Computed values

Compound  Space group  Theory  Mean atomic volume [Å3/atom]  observed
wurtzite InAs  P63mc  PBE+D3  29.2  InAs (F-43m): volume = 27.79 Å³/atom (diffraction)